- SnTe (space group P6_3/mmc), starting from the wurtzite structure: GGA-PBEsol volume per atom 39.0 Å^3/atom; vs lab value: SnTe (Fm-3m): volume = 31.11 Å³/atom (diffraction)
- SnMnLi2Se4 (space group I-4), ε_biax = -1.5% in the (110) plane: r²SCAN volume per atom 25.1 Å^3/atom
- Ca2PtPdPb4 (space group Amm2): r²SCAN volume per atom 25.2 Å^3/atom
- C54 TiGe2 (space group Fddd), +3% uniaxial strain along [010]: r²SCAN volume per atom 16.2 Å^3/atom; vs lab value: unstrained TiGe2 (Fddd): volume = 15.97 Å³/atom (diffraction)
- γ-Cu3Sn (space group Fm-3m), at 4 GPa: r²SCAN volume per atom 13.7 Å^3/atom; vs lab value: Cu3Sn (Cmcm) at ambient pressure: volume = 14.29 Å³/atom (293 K, diffraction)
- AlPb3La12 (space group P4/mmm): r²SCAN volume per atom 32.4 Å^3/atom
- CsIF (space group I4/mmm): r²SCAN+rVV10 volume per atom 33.2 Å^3/atom
- BeCd3S3Se (space group P4/mmm): r²SCAN volume per atom 19.6 Å^3/atom
- NbHfS3Te (space group P3m1), uniaxial strain ε = +0.75% along [1-100]: r²SCAN+rVV10 volume per atom 22.7 Å^3/atom
- ilmenite-type MgGeO3 (space group R-3), uniaxial strain ε = -1% along [1-100]: rigid-ion Morse (force field) volume per atom 9.9 Å^3/atom; vs lab value: unstrained MgGeO3 (R-3): volume = 9.67 Å³/atom (diffraction)
- CuUAs2 (space group P4/nmm): GGA-PBEsol volume per atom 17.8 Å^3/atom
- AsNS2F6 (space group C2/m), pressurized to 2 GPa: rev-vdW-DF2 volume per atom 14.2 Å^3/atom
- CuPtO2 (space group P2/m): SevenNet-l3i5 (machine-learned potential) volume per atom 12.2 Å^3/atom
- Sn2Ag2La (space group I4/mmm): PET-MAD-S 1.6 (machine-learned potential) volume per atom 24.5 Å^3/atom
- InIr7 (space group Fm-3m): GGA-PBEsol volume per atom 14.6 Å^3/atom
- Hg3S2Se (space group P6_3mc), ε_biax = +1% in the (0001) plane: MS0 volume per atom 27.4 Å^3/atom